Computed values

| formula | symmetry | case | measured | method | remark | result |
|---|---|---|---|---|---|---|
| trigonal Bi2Se3 | #164 | - | Bi2Se3 (R-3m): formation enthalpy = -33.9 kcal/mol (298 K, vapour pressure) | LDA | - | heat of formation -0.35 eV per atom |
| K2MgGeSe4 | I-42m | +1.2% biaxial strain in the (110) plane | - | r2SCAN | - | atomic volume 27.6 Å³/atom |
| rhombohedral CsK2CeCl6 | #146 | - | - | r2SCAN | - | Voigt–Reuss–Hill shear modulus 4.31 GPa; isotropic Young's modulus in the Voigt–Reuss–Hill (VRH) scheme 11.72 GPa; C11 21.22 GPa; C12 14.01 GPa; C13 10.36 GPa; C33 15.53 GPa |
| rhombohedral Ta2W4Ti | #166 | - | - | r2SCAN+SOC | - | N(E) within ~0.2 eV of E_F 0.930 states/eV per atom |
| tetragonal Ba2SrNa | #99 | - | - | PBEsol | - | lowest q = 0 optical phonon frequency ν_opt (minus sign if imaginary) 47.39 cm-1 |
| triclinic RbVOBr3Cl | #1 | - | - | r2SCAN+rVV10 | - | length of lattice vector b 6.439 Å; density ρ 3.826 g/cm³; mean nearest-neighbor separation 2.287 Å |
| double perovskite MgLa2GeO6 | - | at 20 GPa | - | HSE06 | without LO-TO splitting | top zone-centre optical mode 846 cm-1 |
| orthorhombic AgCNS | - | -2% (001) biaxial strain | AgCNS (C2/c): band gap = 3.4 eV (powder, nanostructure, diffuse reflectance) | HSE06 | - | theoretical energy gap 3.47 eV |
| MgSiO3 post-perovskite | - | under uniaxial strain of -1% in the [010] direction | unstrained MgSiO3 (enstatite, Pbca): band gap = 8.8 eV (300 K, normal-incidence specular reflectance) | RS-DDH | - | theoretical min. direct gap 8.395 eV |
| cubic Nb | #229 | under uniaxial strain of -1.5% in the [001] direction | unstrained Nb (Im-3m): volume = 18.07 Å³/atom (diffraction) | r2SCAN | - | atomic volume 17.9 Å³/atom |
| hexagonal ZnTe | #186 | - | ZnTe (P63mc): band gap = 2.3 eV (nanostructure, micro-photoluminescence of single nanowires at room temperature) | HSE06 | - | theoretical energy gap 2.19 eV |
| monoclinic K3Sc3Se2STe3 | #8 | - | - | r2SCAN+D3(BJ)-ATM | - | hole conductivity effective mass (directional harmonic mean) 0.367 mₑ |
| cubic Ba2CdSeO6 | #225 | - | - | r2SCAN | doubtful | hole conductivity effective mass (directional harmonic mean) 1.508 mₑ |
| LaYIn2O6 | Pmn21 | - | - | HSE06 | - | theoretical energy gap 4.28 eV |
| RbBa2TlI6 | R3 | - | - | r2SCAN+SOC | - | heat of formation -1.83 eV per atom |
| monoclinic BaSe2 | #12 | - | BaSe2 (ThC2 type, C2/c): density = 4.94 g/cm³ (X-ray diffraction) | PBEsol | - | density ρ 5.442 g/cm³; length of lattice vector b 6.131 Å; unit-cell parameter c 5.054 Å; average nearest-neighbor distance at the 6-coordinate Ba site 3.306 Å |